First-principles data

1. Al4PBi2Sb (space group Pmm2): DFT (PBEsol) volume 28.0 Å³ per atom
2. KS (space group P-62m): PET-OMat-S (machine-learned potential) volume 31.5 Å³ per atom
3. Li5Cl4Br (space group I4/mmm, #139), 4 GPa: PET-OMAD-S (machine-learned potential) volume 15.5 Å³ per atom
4. AgTe3 (space group Im-3m, #229), uniaxial [111] strain of -0.75%: MACE-MPA-0 (machine-learned potential) volume 28.9 Å³ per atom; vs experimental value: unstrained AgTe3 (R3m): volume 28.44 Å³/atom (diffraction)
5. Pd3Ca2Ba2HgO8 (space group P4/mmm, #123): MACE-MPA-0 (machine-learned potential) volume 16.2 Å³ per atom
6. Ga2InP3 (space group P6_3mc, #186): SevenNet-l3i5+D3(BJ) (machine-learned potential) volume 21.9 Å³ per atom
7. Pt2TiZrSi4 (space group Pm, #6): PET-MAD-S 1.6 (machine-learned potential) volume 15.1 Å³ per atom
8. MnCr3S4 (space group P2/m, #10): PET-OMat-S (machine-learned potential) (remark: not the ground state) volume 15.0 Å³ per atom
9. SnGeSTe (space group Cm, #8), uniaxial [010] strain of -2%: DFT (PBE) volume 27.0 Å³ per atom
10. AuCrSiO4 (space group Pnma): PBE+U volume 11.9 Å³ per atom
11. silicon diselenide (space group P3_121, #152), (0001)-plane biaxial strain: +0.5%: RPBE volume 28.6 Å³ per atom; vs experimental value: unstrained SiSe2 (Ibam): volume 28.25 Å³/atom (diffraction)
12. In2Zn3S6 (space group P3m1, #156), (0001)-plane biaxial strain: +1.2%: r2SCAN+D4 volume 21.6 Å³ per atom; vs experimental value: unstrained In2Zn3S6 (P3m1): volume 22.29 Å³/atom (diffraction)
13. VWO4 (space group Cmmm, #65): CHGNet 0.3.0 (machine-learned potential) (remark: doubtful: it relaxed to a cell whose proportions differ from the given one's by over 8%) volume 11.5 Å³ per atom
14. VLiSe2 (space group R-3m, #166), 4 GPa: DFT (PBEsol) volume 16.9 Å³ per atom
15. TiCeKO4 (space group P4/nmm, #129): DFT (PBEsol) volume 13.7 Å³ per atom
16. Hg2KRbF6 (space group P4/mmm, #123): SevenNet-l3i5 (machine-learned potential) volume 19.5 Å³ per atom